DFT results

Co (#166) | MS0 | volume 11.0 A^3/atom [lab value: Co (Fm-3m): volume = 11.17 Å³/atom (diffraction)]
Cd2AgSc (#225), under biaxial strain of -0.8% in the (111) plane | DFT-HSE06 | volume 19.8 A^3/atom
Cu2HgSiSSe3 (Cm) | DFT-r2SCAN | volume 21.6 A^3/atom
InPS2Se2 (P1) | DFT-PBEsol | volume 25.6 A^3/atom
HfS2 (#186) | vdW-DF3-opt2 | volume 22.1 A^3/atom
KGaTe2 (I4/mcm) | SevenNet-0 (machine-learned potential) | volume 33.6 A^3/atom
MoPd6Al (P4/mmm) | HISS (remark: doubtful) | volume 14.7 A^3/atom
SrRbCO3F (#187), under biaxial strain of +1% in the (10-10) plane | MS0 | volume 17.1 A^3/atom [lab value: unstrained SrRbCO3F (P-6m2): volume = 16.65 Å³/atom (293 K, diffraction)]
AgAu3Sc2 (#99) | MACE-MPA-0 (machine-learned potential) | volume 18.9 A^3/atom
SnAu4Sc (#191) | DFT-PBEsol | volume 18.9 A^3/atom
Au2AgNiIn2 (C2), +3% biaxial strain in the (010) plane | DFT-r2SCAN | volume 18.6 A^3/atom
LaLuZrGa2 (I-4m2), at 4 GPa | DFT-PBEsol | volume 22.8 A^3/atom
AgSbSe2 (#62) | MACE-MPA-0+D3(BJ) (machine-learned potential) | volume 26.2 A^3/atom
ScGdO2 (#166), at a pressure of 12 GPa | MACE-MPA-0 (machine-learned potential) | volume 16.1 A^3/atom
In2ZnLa3 (#123) | r2SCAN+D3(BJ)+SOC | volume 28.8 A^3/atom
AlGaZnSeTe3 (#1) | DFT-r2SCAN | volume 29.3 A^3/atom